{"formula": "Ba4O10Zr3", "sg": "No. 139", "case": "under 12 GPa", "xc": "SevenNet-l3i5+D3(BJ) (machine-learned potential)", "volume [Å³ per atom]": 14.8}
{"formula": "Ba3OSc", "sg": "No. 221", "xc": "MACE-MPA-0 (machine-learned potential)", "volume [Å³ per atom]": 35.4}
{"formula": "Sn2Zr", "sg": "No. 141", "xc": "r²SCAN", "volume [Å³ per atom]": 23.4}
{"formula": "C12H16CdN2Te8", "sg": "C2/m", "xc": "r2SCAN+D3(BJ)", "volume [Å³ per atom]": 16.5}
{"formula": "C14H12Cl6Si2", "sg": "No. 2", "case": "under 0.5 GPa", "xc": "HSE06+D3", "volume [Å³ per atom]": 13.0, "measured": "C14H12Cl6Si2 (P-1) at ambient pressure: volume = 13.78 Å³/atom (293 K, diffraction)"}
{"formula": "GeNi3PdSi3", "sg": "No. 146", "xc": "r2SCAN-L", "volume [Å³ per atom]": 12.6}
{"formula": "HgMg4S4Te", "sg": "No. 8", "xc": "MACE-MPA-0 (machine-learned potential)", "volume [Å³ per atom]": 25.8}
{"formula": "CrPt2", "sg": "I4/mmm", "xc": "SevenNet-0 (machine-learned potential)", "volume [Å³ per atom]": 14.1}
{"formula": "AlCo3Pt", "sg": "No. 44", "xc": "EAM (force field)", "remark": "doubtful: it relaxed to a cell whose proportions differ from the given one's by over 8%", "volume [Å³ per atom]": 12.7}
{"formula": "F6Fr2Hf", "sg": "No. 164", "xc": "SG4", "volume [Å³ per atom]": 20.8}
{"formula": "wurtzite SZn", "xc": "GGA-PBEsol", "volume [Å³ per atom]": 19.2, "measured": "volume = 19.81 Å³/atom (diffraction)"}
{"formula": "Cu6GeMg", "sg": "No. 65", "case": "Cmmm ordering", "xc": "GGA-PBEsol", "volume [Å³ per atom]": 12.4}
{"formula": "UOS", "sg": "P4/nmm", "xc": "r²SCAN", "volume [Å³ per atom]": 16.6, "measured": "volume = 16.48 Å³/atom (diffraction)"}
{"formula": "Ge6SSe2Te3", "sg": "No. 12", "xc": "LAK", "remark": "doubtful: this method may have relaxed the cell to another structure than the given one", "volume [Å³ per atom]": 28.4}
{"formula": "Al7CaMgSr", "sg": "No. 115", "case": "under 8 GPa", "xc": "PET-OMat-S (machine-learned potential)", "volume [Å³ per atom]": 19.8}
{"formula": "Pd3Si4", "sg": "R-3m", "case": "-2.4% biaxial strain in the (0001) plane", "xc": "PET-MAD-S 1.6 (machine-learned potential)", "volume [Å³ per atom]": 15.4}